Calculated properties

Calculations on triclinic C₁₀H₁₂Cl₂AgN₄O₂ [P1̄] (at 3 GPa) with rVV10 yield an atomic volume of 9.2 Å3/atom.

Calculations on tetragonal MnNb₄ [I4/m] with PBEsol yield a bulk modulus of 200 GPa.

Calculations on cubic In₇Cd [Fm3̄m] with r²SCAN yield an E_form of 0.01 eV atom⁻¹.

With SCAN, we obtain for α-scandium a density of states N(E) averaged over approximately EF ± 0.2 eV of 1.929 states/eV per atom and an average Fermi velocity of 2.336 10⁵ m/s.

With PET-OMat-S (machine-learned potential), we obtain for tetragonal AlFe₄ [I4/m] a lowest zone-centre optic mode frequency (negative when imaginary) of 163.3 1/cm.

With PBEsol, we obtain for hexagonal ZrHfSbP [P6̄m2] an E_form of -1.15 eV atom⁻¹.

Calculations on tetragonal Al₅AgCo₄ [P4/mmm] with MACE-MPA-0 (machine-learned potential) yield a C44 of 83.80 GPa, a Poisson's ratio (Voigt–Reuss–Hill average) of 0.295, a longitudinal sound speed in the polycrystalline material of 6.429 km/s, a transverse acoustic velocity vT in polycrystalline form of 3.465 km/s and a θD from elastic constants of 496.8 K.

Calculations on cubic FeLiCs₂C₆N₆ [Fm3̄m] with PBEsol yield a length of lattice vector a of 10.44 Å, a density of 2.832 g/cm^3 and an average distance from each atom to its closest neighbor of 1.599 Å. Measurements on it find a = 10.571 Å (diffraction).